rhombohedral Sb₂RuFeO₆ (R3, no. 146)
functional: PET-OMat-S (machine-learned potential)
Hill shear modulus: 15.21 GPa
VRH-averaged elastic modulus E: 41.33 GPa
second-order elastic constant C11: 117.6 GPa
second-order elastic constant C12: 71.33 GPa
second-order elastic constant C13: 9.50 GPa
second-order elastic constant C33: 66.81 GPa

rhombohedral CoAg₂Cu (R3m, no. 160), -3% uniaxial strain along [0001], other dimensions held
functional: LDA
D(E) averaged from about 0.2 eV below to about 0.2 eV above EF: 0.776 states/eV per atom
average vF: 3.857 10⁵ m/s
spin polarization near the Fermi level: -61.02 %
maximum spin magnetic moment on a single atom: 1.493 μB
strain energy: 10.99 meV per atom
applied uniaxial stress (σ > 0 for tension): -9.108 GPa

tetragonal CdSnO₂ (P4/nmm, no. 129), at 0.5 GPa
functional: optB88-vdW
theoretical minimum vertical band gap: 1.403 eV

paraelectric antimony sulfoiodide, +2.4% uniaxial strain along [010]
functional: r2SCAN+D3(BJ)
remark: doubtful: the result may have an error that comes from the set-up or the analysis
electron effective mass m*: 0.38 m_e

monoclinic aluminum niobate (AlNbO₄) (P2₁/c, no. 14)
functional: PBEsol
lowest q = 0 optical phonon frequency ν_opt (minus sign if imaginary): -264.4 cm⁻¹

TlScF4 (P4/mmm), +2% uniaxial strain along [001]
functional: PET-MAD-S 1.6 (machine-learned potential)
volume per atom: 18.1 Å³/atom

chalcopyrite BeSnP₂
functional: MACE-MPA-0 (machine-learned potential)
remark: without LO-TO splitting
highest Γ-point phonon frequency: 510 cm⁻¹

rhombohedral PbSnSSe (R3m, no. 160), -1.6% biaxial strain in the (0001) plane
functional: PET-MAD-S 1.6 (machine-learned potential)
strain energy: 2.974 meV per atom
average in-plane stress (tensile positive): -1.071 GPa

rhombohedral ZnSiS₃ (R3c, no. 161), +2% uniaxial strain along [0001], other dimensions held
functional: HSE06@PBE
remark: doubtful: the step to a band edge, which was taken from another method's bands, may not hold here
theoretical band gap: 0.95 eV

MgGeN2 (P3m1)
functional: LDA
volume per atom: 11.9 Å³/atom

cubic CdTaO₃ (Pm3̄m, no. 221)
functional: SCAN
D(E) averaged from about 0.2 eV below to about 0.2 eV above EF: 0.378 states/eV per atom

rocksalt aluminum arsenide
functional: PBE
volume per atom: 18.7 Å³/atom
experimental value: AlAs (F-43m): volume 22.67 Å³/atom (diffraction)